DFT results

Calculations on Ni5PdPt6 in Immm with EAM (force field) yield a cell volume per atom of 13.0 Å^3/atom. Calculations on Ga4Pd2Sc in R-3m (uniaxial strain ε = -1% along [11-20]) with r²SCAN yield a cell volume per atom of 16.6 Å^3/atom. Calculations on MnNi2 in P2_1/m (uniaxial strain ε = +3% along [100]) with GGA-PBEsol yield a cell volume per atom of 10.9 Å^3/atom. Calculations on Rh8V in I4/mmm with HISS yield a cell volume per atom of 13.3 Å^3/atom. With r²SCAN, we obtain for LiBaCoH6 in F-43m a cell volume per atom of 11.5 Å^3/atom. With SevenNet-l3i5 (machine-learned potential), we obtain for Ta4P5 in I4/m a cell volume per atom of 17.5 Å^3/atom. With HSE, we obtain for As2CrCsS7 in C2 (remark: not the ground state) a cell volume per atom of 28.8 Å^3/atom. Calculations on Ba3NiO4 in R-3c with r²SCAN yield a cell volume per atom of 18.4 Å^3/atom. With BEEF-vdW, we obtain for MnNi2Ta in I4/mmm a cell volume per atom of 12.9 Å^3/atom. Calculations on Pd2Bi in Cmc21 with SOGGA yield a cell volume per atom of 18.2 Å^3/atom. With r²SCAN, we obtain for Al6CoPtRu4 in P4/mmm (-0.5% biaxial strain parallel to (001)) a cell volume per atom of 13.0 Å^3/atom. Calculations on CO2-III in Cmce (uniaxial strain ε = -1.2% along [100]) with PET-OMAD-S+D3(BJ) (machine-learned potential) yield a cell volume per atom of 14.8 Å^3/atom. When unstrained CO2 (Pa-3) is measured, the volume is 14.82 Å³/atom (150 K, diffraction). Calculations on Mg4Nb2O9 in P6_3/m with HSE yield a cell volume per atom of 11.0 Å^3/atom. Experiment gives Mg4Nb2O9 (P-3c1) a volume of 10.79 Å³/atom (diffraction). Calculations on AlNaO8W2 in P-3m1 with PET-OMAD-S (machine-learned potential) yield a cell volume per atom of 14.2 Å^3/atom. With r²SCAN, we obtain for Cd2PbSe4Sn in Pmm2 a cell volume per atom of 25.8 Å^3/atom. With AM05, we obtain for CdHfNi4 in F-43m a cell volume per atom of 12.9 Å^3/atom.